{"compound": "FrFe2Cl8", "space_group": "C2/m", "method": "r²SCAN+U+rVV10", "V/N [Å3/atom]": 30.8}
{"compound": "In₃Bi", "space_group": "I4/mmm", "method": "r²SCAN+rVV10", "V/N [Å3/atom]": 27.7}
{"compound": "Tl₂Ge₂Se₅", "space_group": "C2/c", "method": "r²SCAN+rVV10", "V/N [Å3/atom]": 28.9, "lab value": "volume = 29.15 Å³/atom (diffraction)"}
{"compound": "Ni4CuZn3", "space_group": "R-3m", "method": "DFT-r2SCAN", "V/N [Å3/atom]": 11.4}
{"compound": "LiAlB₁₄", "space_group": "Imma", "method": "DFT-r2SCAN", "V/N [Å3/atom]": 7.7}
{"compound": "KTlRuF₆", "space_group": "I4̄m2", "method": "DFT-r2SCAN", "V/N [Å3/atom]": 16.7}
{"compound": "zeta-V₂O₅", "space_group": "C2/m", "method": "DFT-r2SCAN", "V/N [Å3/atom]": 12.5, "lab value": "V2O5 (Pmmn): volume = 12.80 Å³/atom (292 K, diffraction)"}
{"compound": "Sr3Ni2Ir7", "space_group": "R-3m", "method": "DFT-r2SCAN", "V/N [Å3/atom]": 17.6}
{"compound": "Li₂MnInS₄", "space_group": "P2/m", "method": "DFT-r2SCAN", "V/N [Å3/atom]": 17.6}
{"compound": "Ba₂YScTe₅", "space_group": "Cmc2₁", "method": "r²SCAN+rVV10", "V/N [Å3/atom]": 35.6}
{"compound": "Na₄Y₃VO₈", "space_group": "C2/m", "method": "r²SCAN+U", "V/N [Å3/atom]": 13.0}
{"compound": "Ni₅PtZn₆", "space_group": "Cmmm", "method": "DFT-r2SCAN", "V/N [Å3/atom]": 12.1}
{"compound": "Li3ErSb2", "space_group": "P-3m1", "method": "DFT-r2SCAN", "V/N [Å3/atom]": 20.9}
{"compound": "Cs₂YGaI₆", "space_group": "Fm3̄m", "method": "r²SCAN+rVV10", "V/N [Å3/atom]": 45.6}
{"compound": "Rb4Ce3InS8", "space_group": "R-3m", "method": "r²SCAN+rVV10", "V/N [Å3/atom]": 28.5}
{"compound": "MgFe₂SnO₆", "space_group": "R3", "method": "r²SCAN+U", "V/N [Å3/atom]": 10.7}
{"compound": "FePaMoO₆", "space_group": "P3̄1c", "method": "r²SCAN+U", "V/N [Å3/atom]": 12.2}
{"compound": "SbP₄O₁₂", "space_group": "P2₁", "method": "DFT-r2SCAN", "V/N [Å3/atom]": 14.9}
{"compound": "MnFe2", "space_group": "Cmcm", "method": "DFT-r2SCAN", "V/N [Å3/atom]": 13.1}
{"compound": "Sr₂CaSbN", "space_group": "P4/mmm", "method": "r²SCAN+rVV10", "V/N [Å3/atom]": 25.9}
{"compound": "ZrMn₆Si₆", "space_group": "P6/mmm", "method": "DFT-r2SCAN", "V/N [Å3/atom]": 13.0}
{"compound": "WRh₂", "space_group": "Pnma", "method": "DFT-r2SCAN", "V/N [Å3/atom]": 14.3}
{"compound": "Y2TiPt3Ga4", "space_group": "P-4m2", "method": "DFT-r2SCAN", "V/N [Å3/atom]": 18.5}
{"compound": "Sc2ZrRu3", "space_group": "P-3m1", "method": "DFT-r2SCAN", "V/N [Å3/atom]": 16.6}